Simulation summary

With r²SCAN, we obtain for a neutral Al monovacancy (V_Al) (site 3 of 4) in InGaAl4N6 [No. 8] (24 atoms per supercell) a calculated largest spacing between adjacent energy levels near the Fermi level of 1.209 eV and a calculated energy gap between occupied and unoccupied states of 0.283 eV. Calculations on a neutral Hf vacancy (site 1 of 2) in AlHf2VO8 [I-4] (24-atom cell) with GGA-PBE yield a calculated largest spacing between adjacent energy levels near the Fermi level of 1.465 eV and a calculated energy gap between occupied and unoccupied states of 0.000 eV. With HSE06@PBE, we obtain for a neutral Ge antisite on the Si site (Ge_Si) (site 2 of 2) in GeSi2N4 [No. 9] (28 atoms per supercell) a calculated largest spacing between adjacent energy levels near the Fermi level of 4.848 eV and a calculated energy gap between occupied and unoccupied states of 4.848 eV. Calculations on Ga substituting for Si (Ga_Si) (site 2 of 3) in Sn2Si3C5 [No. 160] (substituted fraction x = 1/9) with r²SCAN+rVV10 yield a calculated largest spacing between adjacent energy levels near the Fermi level of 1.383 eV and a calculated energy gap between occupied and unoccupied states of 0.000 eV. With GGA-PBE, we obtain for O substituting for N (O_N) (site 2 of 3) in YSc4InN6 [No. 5] (substituted fraction x = 1/18) a calculated largest spacing between adjacent energy levels near the Fermi level of 0.836 eV and a calculated energy gap between occupied and unoccupied states of 0.000 eV. With HSE, we obtain for copper diphosphide (CuP2) [No. 14] a calculated largest spacing between adjacent energy levels near the Fermi level of 1.465 eV and a calculated energy gap between occupied and unoccupied states of 1.465 eV. When CuP2 (P21/c) is measured, the band gap is 1.55 eV (optical absorption edge at room temperature). Calculations on GeSi3 [No. 160] with GGA-PBEsol yield a calculated largest spacing between adjacent energy levels near the Fermi level of 0.389 eV and a calculated energy gap between occupied and unoccupied states of 0.389 eV. With HSE03, we obtain for Y2ScInN4 [No. 99] a calculated largest spacing between adjacent energy levels near the Fermi level of 1.212 eV and a calculated energy gap between occupied and unoccupied states of 1.212 eV. With GGA-PBEsol, we obtain for cobalt aluminate (CoAl2O4) [No. 227] a calculated largest spacing between adjacent energy levels near the Fermi level of 0.846 eV and a calculated energy gap between occupied and unoccupied states of 0.837 eV. When CoAl2O4 (Fd-3m) is measured, the band gap is 3.9 eV (powder, nanostructure, diffuse reflectance). Calculations on a neutral S monovacancy (V_S) in a sheet of molybdenum disulfide (MoS2) (supercell of 36 atoms at an in-plane biaxial strain of -2.4%) with RPBE yield a calculated largest spacing between adjacent energy levels near the Fermi level of 1.264 eV and a calculated energy gap between occupied and unoccupied states of 1.264 eV. With HSEsol, we obtain for Mg3CdZn2O6 [No. 156] a calculated largest spacing between adjacent energy levels near the Fermi level of 3.141 eV and a calculated energy gap between occupied and unoccupied states of 3.141 eV. Calculations on a neutral Cd vacancy in Cd4Se3S [P-43m] (32-atom cell) with GGA-PBEsol (remark: doubtful: the moment doesn't fit the electron count, so bands are partly filled on this k-mesh) yield a calculated largest spacing between adjacent energy levels near the Fermi level of 0.680 eV and a calculated energy gap between occupied and unoccupied states of 0.000 eV.